* Nb4IrRhAl6 [P-3m1]: DFT (LDA) computed VBM–CBM gap 0.00 eV
* ZrZnPbAl [Pmmm], -2.4% biaxial strain parallel to (001), zero out-of-plane strain: optB86b-vdW near-Fermi-level density of states (DOS, window half-width ≈ 0.2 eV) 0.431 states/eV per atom
* K2HfTaO6 [P4/mmm]: MACE-MPA-0 (machine-learned potential) (remark: without LO-TO splitting) ω_max(Γ) 730 cm-1
* Rh5Cu2 [Immm]: SCAN+rVV10 (remark: doubtful: the average over energy may be far from the value at the Fermi level itself, and can even change the other way) near-Fermi-level density of states (DOS, window half-width ≈ 0.2 eV) 1.235 states/eV per atom
* TiInBr6 [R-3]: DFT-PBEsol lowest optical-branch frequency at the BZ center (negative for an imaginary mode) 50.68 cm-1
* Ag2CrS2F [P-3m1], ferromagnetic alignment: DFT-HSE06 maximum atom-resolved spin moment 3.044 μ_B
* L12 Ni3In, +1.8% shear, axes [110] and [001]: DFT-PBEsol net magnetic moment μ 0.17 μB per atom
* PbGaF5 [C2/c]: DFT-PBEsol conduction-band effective mass 0.57 mₑ
* FeCuO3 [R-3]: DFT-PBEsol volume per atom 9.2 Å^3/atom
* LiLuNiGe [F-43m], on the lattice of LiLuNiSi: DFT-r2SCAN net magnetic moment μ 0.00 μB per atom
* MgCu4P2 [P42/mnm]: DFT-r2SCAN (remark: doubtful) near-Fermi-level density of states (DOS, window half-width ≈ 0.4 eV) 0.125 states/eV per atom
* Mn2Fe3Co2Ni3 [P4/mmm]: DFT-HSE06 near-Fermi-level density of states (DOS, window half-width ≈ 0.2 eV) 0.368 states/eV per atom, spin polarisation in the vicinity of the Fermi level -45.07 %, maximum atom-resolved spin moment 3.679 μ_B
* InGa3Al2N6 [R3]: DFT-PBEsol lowest optical-branch frequency at the BZ center (negative for an imaginary mode) 126.6 cm-1
* Fe7Pd [Pmmm]: DFT-PBEsol mass density 8.822 g/cm³, average nearest-neighbor distance 2.436 Å, a-axis lattice constant 2.857 Å, length of lattice vector b 4.066 Å, lattice parameter c 8.059 Å, mean distance d_avg of the 14 nearest atoms from the Pd site 2.670 Å
* Ti3Fe2Ag [P4/mmm]: DFT (LDA) volume per atom 13.4 Å^3/atom
* C5H5NTe3 [P-1], (001) in-plane biaxial strain of -1.2%: r2SCAN+D3(BJ) energy relative to the unstrained structure 0.366 meV per atom, mean in-plane stress (negative in compression) -0.207 GPa
* Lu3S4 [I-43d]: MACE-MPA-0 (machine-learned potential) enthalpy of formation -1.93 eV/atom
* tetragonal SRO [I4/mcm], 4.5 GPa: DFT-HSE06 maximum atom-resolved spin moment 1.436 μ_B; vs experiment: SrRuO3 (Pnma) at ambient pressure: ordered moment = 1.4 μB (for Ru, neutron powder diffraction)
* FeV2InN [P4/mmm], fixed FeCo2InN cell: DFT-PBEsol near-Fermi-level density of states (DOS, window half-width ≈ 0.2 eV) 0.892 states/eV per atom, spin polarisation in the vicinity of the Fermi level -6.80 %, Voigt–Reuss–Hill shear modulus 131.4 GPa, E_Hill 346.4 GPa, C11 575.1 GPa, C12 231.8 GPa
* LiGe2 [R-3m]: DFT-PBEsol bulk modulus 34 GPa
* Mg2CoCuN2 [Pmmm]: BLYP (remark: doubtful: it includes the strain energy of another functional's geometry) enthalpy of formation -0.43 eV/atom
* ZnGa2O4 [Cmcm]: DFT-HSE06 absorption edge at α = 10 μm⁻¹ 5.259 eV, spectral reflectance at 589 nm 10.67 %, index of refraction at 589 nm 1.970, extinction coefficient κ (λ = 589 nm) 0.000, index of refraction at 193 nm 2.239, extinction coefficient κ (λ = 193 nm) 0.313; vs experiment: ZnGa2O4 (spinel, Fd-3m): refractive index = 2.074 (single crystal, at 300 nm, ellipsometry)
* Cd3MnS3Se [P4/mmm]: TM (remark: not the ground state) volume per atom 20.0 Å^3/atom
* CrFe3PtNi [Pmm2], 2.5 GPa: DFT-PBEsol (remark: doubtful) near-Fermi-level density of states (DOS, window half-width ≈ 0.2 eV) 0.936 states/eV per atom, spin polarisation in the vicinity of the Fermi level -16.33 %, maximum atom-resolved spin moment 2.587 μ_B